Calculated properties

compound; symmetry; case; functional; calculated VBM–CBM gap [eV]; observed
Cd3Zn2S4Te; R3m; -; r2SCAN; 0.72; -
trigonal CsAgSiF₆; P312; -; AM05; 3.47; -
monoclinic ZnCdSn₃O₈; Cm; +1% uniaxial deformation along [010]; r2SCAN+D3(BJ)-ATM; 1.90; -
Hf2N2S; I4/mmm; -; HSE06; 2.53; -
Mg3ZnSeTe3; Cm; -; vdW-DF3-opt2; 1.55; -
orthorhombic MgZnO₂; Cmmm; +1% biaxial strain parallel to (001), zero out-of-plane strain; revPBE0; 4.49; Mg0.5Zn0.5O (alloy): band gap 4.5 eV (film, metastable solid solution)
orthorhombic Sr₂SnO₄; Cmce; -; PBE0; 5.40; optical gap 4.6 eV (roughly, at an unstated temperature, by optical absorption)
monoclinic YTl₂BiSeS₃; Pm; -; LDA; 0.58; -